Simulation summary

We ran GGA-PBEsol on Ba2NbPbO6 (P4/mmm) and found that its crystallographic density Dx is 7.351 g/cm3, its mean nearest-neighbour distance is 2.225 Å, its cell parameter a is 4.211 Å, its c-axis length is 8.545 Å and its average Nb-site bond length (6 nearest neighbors) is 2.043 Å.
We ran GGA-PBEsol on FePt (Pm-3m) (remark: not the ground state) and found that its formation energy is -0.02 eV/atom. In the lab, FePt (P4/mmm) shows a formation enthalpy of -45.9 kJ/mol (give or take 0.02).
When berlinite AlPO₄ is calculated with PET-OMAD-S (machine-learned potential), the mean atomic volume is 13.3 Å³/atom. In the lab, it shows a volume of 12.89 Å³/atom (diffraction).
When ordered Ga₀.₈Al₀.₂N (#160) is calculated with r2SCAN+rVV10, the conduction-band effective mass is 0.19 mₑ.
We ran WC on AlNbO4 (P2/c) and found that its conduction-band effective mass is 1.35 mₑ.
When Cd6SSe5 (P3m1) is calculated with LDA, the calculated min. direct gap is 0.646 eV.
We ran r²SCAN on Zr₅CN₄ (#12) (+0.8% biaxial strain in the (100) plane) and found that its mean atomic volume is 12.4 Å³/atom.
When SrNi₂As₂ (#139) (+1% biaxial strain in the (001) plane) is calculated with GGA-PBE, the lowest optical phonon frequency at Γ (imaginary shown as negative) is -33.70 cm-1.
When TiCoCu₂ (#47) (+1.5% uniaxial strain along [100]) is calculated with GGA-PBE, the mean atomic volume is 12.6 Å³/atom.
When Lu₂BiAlO₆ (#87) is calculated with SevenNet-0 (machine-learned potential) (remark: without LO-TO splitting), the ω_max(Γ) is 782 cm-1.
We ran GGA-PBE on PbCaZr2O6 (P4/mmm) (remark: doubtful) and found that its conduction-band effective mass is 0.71 mₑ.
When Sr₃Sn₂O₇ (#139) is calculated with GGA-PBEsol, the harmonic mean of the directional hole effective masses is 1.276 mₑ.
We ran HSE06@PBE on TaNbO₅ (#31) (-1.5% biaxial strain in the (001) plane) and found that its calculated bandgap energy is 3.82 eV.
When InN is calculated with PBE+D3 (remark: doubtful), the GH is 50.70 GPa, the Young's modulus (Voigt–Reuss–Hill average) is 134.0 GPa, the elastic stiffness coefficient c11 is 198.7 GPa, the elastic stiffness coefficient c12 is 99.21 GPa, the elastic stiffness coefficient c13 is 79.50 GPa and the elastic stiffness coefficient c33 is 214.9 GPa. When it is measured, the C12 is 104 GPa (298 K). When InN (P63mc) is measured, the C11 is 225 GPa (film, grazing-incidence inelastic x-ray scattering), the C13 is 108 GPa (film, grazing-incidence inelastic x-ray scattering) and the C33 is 265 GPa (film, grazing-incidence inelastic x-ray scattering).
We ran HSEsol on Hf2PbSiO8 (I-4m2) and found that its calculated min. direct gap is 3.798 eV.
We ran r2SCAN+D3(BJ) on covellite CuS (#194) (+3.6% uniaxial strain along [0001], other dimensions held) and found that its near-Fermi-level density of states (DOS, window half-width ≈ 0.4 eV) is 0.287 states/eV per atom, its strain-induced change in total energy is 10.96 meV atom⁻¹ and its uniaxial stress (+ tensile, − compressive) is 5.926 GPa.
We ran PET-OMat-S (machine-learned potential) on NbTi3Si8 (Pmm2) (-2% uniaxial strain along [100]) and found that its mean atomic volume is 14.4 Å³/atom.
We ran GGA-PBE on CaSO₄ (#216) (+0.5% uniaxial strain along [001]) and found that its mean atomic volume is 26.4 Å³/atom. Experimentally, unstrained CaSO4 (Cmcm) has a volume of 12.71 Å³/atom (diffraction).
When CoNi2Cu2 (I4/mmm) is calculated with vdW-DF-C09, the magnetic moment per atom is 0.49 μB per atom.
We ran HSE on a sheet of H2ZnO2 and found that its CBM depth below vacuum is 1.12 eV.
When ordered NiSe₀.₅Te₀.₅ (#164) is calculated with GGA-PBEsol (remark: doubtful), the near-Fermi-level density of states (DOS, window half-width ≈ 0.2 eV) is 0.598 states/eV per atom.
When W₆ZnSiSe₆ (#174) is calculated with GGA-PBE, the near-Fermi-level density of states (DOS, window half-width ≈ 0.4 eV) is 0.322 states/eV per atom.
When ordered PbZr₀.₅Ti₀.₅O₃ (#99) (-3% biaxial strain in the (001) plane) is calculated with GGA-PBE, the mean atomic volume is 14.7 Å³/atom.
We ran vdW-DF on Si₃N₄ (#176) (at 20 GPa, started as P63/m) and found that its calculated bandgap energy is 4.62 eV. Measurements on Si3N4 (amorphous) at ambient pressure find a band gap of 5.0 eV (stoichiometric).
When CoAl₂ (#164) (at 4 GPa) is calculated with LDA, the near-Fermi-level density of states (DOS, window half-width ≈ 0.2 eV) is 0.649 states/eV per atom, the spin polarization near the Fermi level is 1.62 % and the largest local spin magnetic moment μ_spin is 0.180 μ_B.
When ordered MgS₀.₂₅Te₀.₇₅ (#115) (+1.5% biaxial strain in the (001) plane) is calculated with GGA-PBEsol, the mean atomic volume is 30.3 Å³/atom.
When LuTaO4 (Immm) is calculated with MACE-MPA-0+D3(BJ) (machine-learned potential), the formation energy is -3.45 eV/atom.
We ran SevenNet-0 (machine-learned potential) on SnGeSiO₆ (#3) (remark: without LO-TO splitting) and found that its ω_max(Γ) is 1063 cm-1.
When SbAgSn2Al2 (P-6m2) (on the lattice of SbAgSn2In2) is calculated with SCAN (remark: doubtful: the k-mesh, or the interpolation on it, may be too coarse), the near-Fermi-level density of states (DOS, window half-width ≈ 0.2 eV) is 0.374 states/eV per atom.
When HfGe2SiO8 (Pm) is calculated with GGA-PBEsol, the calculated min. direct gap is 1.832 eV.
We ran GGA-PBE on Y₂InN₃ (#139) (remark: doubtful) and found that its conduction-band effective mass is 0.28 mₑ.
When Ba₂PbHfO₆ (#225) (on the lattice of Ba2PbTiO6) is calculated with PW91 (remark: doubtful), the conduction-band effective mass is 0.38 mₑ.